Calculated properties

Calculations on Pb3S2Se in C2/m with MS2 (remark: doubtful: it includes the strain energy of another functional's geometry) yield an E_form of -0.53 eV atom⁻¹.
Calculations on a (1 0 0) slab of Zr4CP4 in I4/mmm (4.6 Å thin film) with r2SCAN meta-GGA (remark: doubtful: it includes the strain energy of another functional's geometry) yield a specific surface energy of 0.76 J/m².
With PET-OMAD-S (machine-learned potential), we obtain for GeSc2Se2Te2 in Imm2 an E_form of -0.99 eV atom⁻¹.
With RPBE+D3, we obtain for Bi2S2Se in P2/m a direction-averaged hole mass mh (harmonic mean) of 0.367 m0.
With HSE06@PBE, we obtain for a slab model of the (100) surface of hafnium(IV) oxide (approximately 10 Å thick, with S on the outermost O sites) a VBM depth below vacuum of 7.18 eV.
With r2SCAN meta-GGA, we obtain for Cl on the C site (ClC) (site 2 of 3) in Ta4ZrC5 in R-3m (1/20 substitution) an energy of substitution of 2.36 eV.
In the lab, ZnS (P63mc) shows a = 3.823, c = 6.256 Å (2H wurtzite, pure end member of linear composition fit) and a density of 4.09 g/cm³ (wurtzite 2H, X-ray density). Calculations on 2H-zinc monosulfide with DFT (PBEsol) yield a unit-cell parameter a of 3.781 Å, a c-axis lattice parameter of 6.206 Å, a ρ of 4.212 g/cc, an average nearest-neighbor distance of 2.318 Å and a mean bond length at the S site for 4-fold coordination of 2.319 Å.
As measured, GaSb (F-43m) has a shear modulus of 35.4 GPa (zincblende, isotropic polycrystal average), a Young's modulus of 88 GPa (zincblende, isotropic polycrystal average), a C11 of 88 GPa, a C12 of 40.23 GPa (single crystal, 300 K), a C44 of 43.2 GPa (ZnS type, single crystal, adiabatic) and a Poisson's ratio of 0.3 (sphalerite). Calculations on zinc-blende gallium(III) antimonide with PET-MAD-S 1.6 (machine-learned potential) yield a Voigt–Reuss–Hill shear modulus of 28.40 GPa, an E_VRH of 71.26 GPa, an elastic stiffness constant C11 of 73.81 GPa, an elastic stiffness constant C12 of 35.72 GPa, an elastic stiffness constant C44 of 37.12 GPa and a ν_VRH of 0.255.